{"formula": "Ta6NiPt3", "sg": "Amm2", "xc": "PBEsol", "volume [A^3/atom]": 16.2}
{"formula": "B1 SrO", "case": "+0.5% strain applied along the [110] axis", "xc": "PET-OMAD-S (machine-learned potential)", "volume [A^3/atom]": 16.9, "lab value": "unstrained SrO (Fm-3m): volume 17.01 Å³/atom (diffraction)"}
{"formula": "KCs4CuO2Se", "sg": "P4/mmm", "xc": "HSE06", "volume [A^3/atom]": 34.9}
{"formula": "LiCu3TiSe4", "sg": "P-43m", "xc": "HSE06", "volume [A^3/atom]": 21.2}